formula; space group; expt.; functional; remark; result
Li2EuGeS4; I-42m, No. 121; -; DFT-PBE; -; net magnetic moment μ 0.87 μB per atom
C15 CaAl2; -; formation enthalpy -100 kJ/mol; PBE0; -; ΔEf -0.34 eV per atom
wolframite-type ZnWO4; -; -; DFT (LDA); the highest polar mode's; zone-center TO phonon frequency 854 1/cm
CdSb-type ZnSb; -; volume 24.41 Å³/atom (diffraction); PBE+D3; -; volume per atom 23.9 Å³/atom
EuB6; Pm-3m, No. 221; volume 10.51 Å³/atom (diffraction); DFT-PBEsol; -; volume per atom 10.0 Å³/atom
PrLuSe3; Cmcm, No. 63; volume 25.67 Å³/atom (193 K, diffraction); B3LYP; -; volume per atom 27.6 Å³/atom
KF; Fm-3m; a = 5.344 Å (NaCl structure, 298 K); revPBE; -; a-axis lattice constant 5.554 Å
In(OH)3; R-3, No. 148; -; revTPSS; -; "a-axis lattice constant 11.398 Å; c lattice constant 6.912 Å"
B3 MgS; -; MgS (Fm-3m): volume 17.61 Å³/atom (diffraction); PBE+D3; -; volume per atom 22.3 Å³/atom
BaNd2ZnO5; I4/mcm, No. 140; static permittivity 22.6 (ceramic, at 8.9 GHz); r²SCAN0; -; static dielectric constant 22.2
rhombohedral BiI3; -; band gap 1.73 eV (hexagonal, 298 K); PBE0; -; calculated VBM–CBM gap 3.88 eV
scheelite-type EuWO4; -; a = 5.411, c = 11.936 Å (scheelite type); DFT (r2SCAN); -; "a-axis lattice constant 5.380 Å; c lattice constant 11.735 Å"